Computed values

Formula, Space group, Case, measured, Theory, Remark, Result
MgZnGa, F-43m, -, -, AM05, -, formation energy -0.03 eV/atom
SnTiSr2O6, I4/m, -, -, DFT (r2SCAN), -, "orientationally averaged electronic relative permittivity εr,∞ 4.534; static refractive index n(0) averaged over directions 2.129"
aluminum nitride, P4_2/mnm, +2% biaxial strain in the (110) plane, -, PET-MAD-S 1.6+D3(BJ) (machine-learned potential), -, energy difference ΔE with respect to the unstrained lattice 11.14 meV atom⁻¹; half-trace of the in-plane stress tensor (compression negative) 8.143 GPa
AuKRbP, Ama2, -, -, r²SCAN+D3(BJ), doubtful: it includes the strain energy of another functional's geometry, formation energy -0.58 eV/atom
thortveitite (scandium disilicate), -, -1.5% biaxial strain in the (100) plane, -, DFT-PBEsol, without LO-TO splitting, highest-frequency Γ mode without LO–TO splitting 1130 1/cm
Hg2SnGeP4, I-4, -, -, hybrid DFT (HSE06), -, Debye temperature from elastic constants 285.5 K
NiRh2InC, P4/mmm, -, -, HISS, -, minimum optical phonon frequency ω_min at the Γ point (imaginary modes negative) 125.3 1/cm
Be3HgS2Se2, Pmm2, -, -, PET-OMat-S (machine-learned potential), -, modulus of rigidity (Hill average) 39.61 GPa; E_Hill 100.1 GPa; ν (Hill average) 0.264; polycrystalline longitudinal elastic wave velocity vl 4.955 km s⁻¹; transverse acoustic velocity vT in polycrystalline form 2.805 km s⁻¹; Debye temperature from elastic constants 350.9 K
H2HgF4, C2/m, -, -, G0W0+BSE, -, binding energy of the lowest Q = 0 exciton 1.952 eV; EX (lowest bright state) 6.199 eV; real part of the complex refractive index at 589 nm with excitonic effects 1.489
Al2GaSb3, C222_1, -, -, PET-OMat-S (machine-learned potential), -, "lattice thermal conductivity at room temperature, averaged over x, y and z 26.23 W m-1 K-1; direction-averaged lattice contribution to the thermal conductivity at room temperature with every element isotopically pure 26.61 W m-1 K-1"
As5P3, P3m1, +1% uniaxial strain along [11-20], -, HSE06+D3(BJ), -, cell volume per atom 21.0 Å³ per atom
La2ZnIn, Pmm2, -, -, PET-MAD-S 1.6 (machine-learned potential), -, minimum optical phonon frequency ω_min at the Γ point (imaginary modes negative) 39.57 1/cm
HfBa2Se4, I4/mmm, -, -, DFT (r2SCAN), -, minimum optical phonon frequency ω_min at the Γ point (imaginary modes negative) 33.65 1/cm
TiCuNi2, I4/mmm, -, -, DFT (r2SCAN), -, basal-plane ρe-ph at room temperature 13.72 micro-ohm cm; phonon-limited resistivity along the c axis at room temperature 7.477 micro-ohm cm; electron-phonon coupling constant λ 0.168; electronic mean free path ℓ at room temperature 11.79 nm
TaPtGa, F-43m, -, -, DFT-PBEsol, -, cell volume per atom 17.9 Å³ per atom
V2YLaO8, I-4, -, -, DFT (LDA), -, cell volume per atom 12.1 Å³ per atom
Sn3InMo2, Fmm2, -, -, PBEsol+DMFT, -, largest screened d-shell local moment in the paramagnetic phase 0.199 μB; instantaneous d-shell moment (maximum over sites) 1.767 μB; quasiparticle mass renormalization 1.144
RbBC, P6_3/mmc, -, -, DFT (LDA), -, electronic density of states near the Fermi level (within about 0.2 eV) 0.088 states/eV per atom; modulus of rigidity (Hill average) 97.05 GPa; E_Hill 233.0 GPa; elastic stiffness constant C11 388.5 GPa; elastic stiffness constant C12 85.79 GPa; elastic stiffness constant C13 4.96 GPa
Sn2InNi3, P6/mmm, -3% biaxial strain in the (0001) plane, -, DFT (r2SCAN), -, calculated band gap 0.00 eV
MgMoZr2, P4/mmm, -, -, DFT (r2SCAN), -, room-temperature resistivity 40.8 micro-ohm cm
discandium carbide, I4_1/amd, on the lattice of Sc2O, -, DFT-PBEsol, -, basal-plane ρe-ph at room temperature 38.70 micro-ohm cm; phonon-limited resistivity along the c axis at room temperature 62.14 micro-ohm cm; electron-phonon coupling constant λ 0.330; electronic mean free path ℓ at room temperature 4.282 nm
half-Heusler PdScSb, -, +1.5% biaxial strain in the (001) plane, unstrained PdScSb (F-43m): band gap = 0.23 eV, SCAN, -, calculated band gap 0.28 eV
Pb2GeSn, P3m1, -2.4% biaxial strain in the (0001) plane, -, HSE03, -, calculated band gap 0.00 eV
Cd4Cl3FAt4, I-42m, -, -, PET-MAD-S 1.6+D3(BJ) (machine-learned potential), -, formation energy -0.99 eV/atom
Ca3NbN3, Cmcm, -, -, DFT (r2SCAN), -, cell volume per atom 17.1 Å³ per atom
TiCuZnGa, Pmmm, -, -, PET-OMat-S (machine-learned potential), without LO-TO splitting, highest-frequency Γ mode without LO–TO splitting 281 1/cm
PbLi2, Cmcm, -, -, optB86b-vdW, -, electronic density of states near the Fermi level (within about 0.2 eV) 0.273 states/eV per atom
orthorhombic lanthanum yttrium oxide, -, at 9 GPa, -, DFT-PBEsol, -, "minimum optical phonon frequency ω_min at the Γ point (imaginary modes negative) 67.32 1/cm; orientationally averaged electronic relative permittivity εr,∞ 4.708; static refractive index n(0) averaged over directions 2.170"
B3N2P, Imm2, -1% biaxial strain in the (100) plane, -, PET-MAD-S 1.6 (machine-learned potential), -, cell volume per atom 7.6 Å³ per atom
NbTaLu2Se8, C2, -, -, hybrid DFT (HSE06), -, calculated band gap 0.36 eV
Sn7Ge6Pb2Si, Pm, -, -, HISS, -, electronic density of states near the Fermi level (within about 0.4 eV) 0.028 states/eV per atom; mixing enthalpy with respect to Pm Sn7Ge6Si3 and Pm Sn7Ge6Pb3 11.17 meV atom⁻¹
Pb2Mg2SeTe3, P-4m2, -, -, r²SCANh, -, calculated direct band gap 1.973 eV